Formula  Symmetry  Case  Method  Remark  Result  experiment
GaIn4As3P2  R3m  -  HSE06  -  volume 26.3 Å³/atom  -
Pd₂BaP₄  I4/mmm  -  WC  -  volume 19.7 Å³/atom  -
SnPbSSe  C2/m  -  HSE06  -  theoretical VBM–CBM gap 0.24 eV  -
Al₄NPAs₂  P-42m  -  GFN1-xTB (tight binding)  without LO-TO splitting  highest phonon wavenumber at q = 0 (without LO–TO splitting) 404 cm⁻¹  -
ZnLaSbN  R3m  -  HSE06  -  density of states within about 0.2 eV of the Fermi energy 0.282 states/eV per atom; ⟨vF⟩ 7.070 10⁵ m/s  -
Ba2MgBi2  Cmc21  -  r²SCAN+D3(BJ)  -  volume 39.7 Å³/atom  -
Al₄P₃As  Amm2  -4.5% (010) biaxial strain  SCAN0  -  theoretical Eg (direct) 2.140 eV  -
Ga₂Mg₂Ca  I4/mmm  -  HSE12s  -  lowest zone-centre optic mode frequency (negative when imaginary) 102.8 cm⁻¹  -
GaIn₃P₂As₂  P3m1  -  MS2  -  E_form -0.25 eV per atom  -
K₆OPo₂  P-3m1  -  MS-B86bl  -  volume 37.3 Å³/atom  -
c-Zr3N4  I-43d  -2% biaxial strain in the (001) plane  r²SCAN+SOC  -  theoretical Eg (direct) 0.868 eV  unstrained Zr3N4 (cubic Th3P4 type, I-43d): band gap = 1.6 eV (direct; spectroscopy combined with theory, soft X-ray spectroscopy)
Mo₆NbTi  Amm2  -  SOGGA  -  theoretical VBM–CBM gap 0.00 eV  -
BiAgSrBa  F-43m  +1.5% (111) biaxial strain  PBEsol  -  volume 33.8 Å³/atom  -
digallium pentatelluride (Ga₂Te₅)  I4/m  -  DD-PBE0  -  theoretical VBM–CBM gap 1.36 eV  Ga2Te5 (I4/m): smallest direct gap = 1.36 eV (film, optical absorption corrected for scattering)
HfAl₂ZnN₄  I-42m  -  vdW-DF2  doubtful  hole effective mass mh* harmonically averaged over directions 2.198 m_0  -
Sr₃SSe₂  P-3m1  2 GPa  PBEsol  -  volume 27.6 Å³/atom  -
SnSi3  P-3m1  +4.5% uniaxial strain along [0001], other dimensions held  r2SCAN  -  strain energy 25.27 meV/atom; axial stress under uniaxial loading (tensile positive) 7.344 GPa  -
zinc selenide (ZnSe)  R3m  -2% (0001) biaxial strain  PBEsol  -  volume 21.7 Å³/atom  unstrained ZnSe (F-43m): volume = 22.55 Å³/atom (diffraction)
NaKC₂N₂  Pmc2₁  -  HSE06  -  theoretical VBM–CBM gap 7.13 eV  -
GeBi₄Te₇  P-3m1  ε_[11-20] = -1.6%, uniaxial  GFN1-xTB (tight binding)  without LO-TO splitting  highest phonon wavenumber at q = 0 (without LO–TO splitting) 196 cm⁻¹  -
Y₂AsN  P4/mmm  10 GPa  HSE06  -  theoretical VBM–CBM gap 0.00 eV  -
Si₃Ge₇  R3m  +1% (0001) biaxial strain  r²SCAN+SOC  -  strain energy 2.629 meV/atom; mean in-plane stress σ∥ (positive = tensile) 1.885 GPa  -
V₃NbPt₄  I4/mmm  -  LDA  -  density of states within about 0.2 eV of the Fermi energy 0.717 states/eV per atom  -
AlGa₂InP₂As₂  Cm  -  MACE-MPA-0 (machine-learned potential)  -  maximum phonon frequency at Γ (simulation cell) 402.4 cm⁻¹; mixing enthalpy with respect to Cm In₃AlP₂As₂ and Cm Ga₃AlP₂As₂ 17.62 meV/atom  -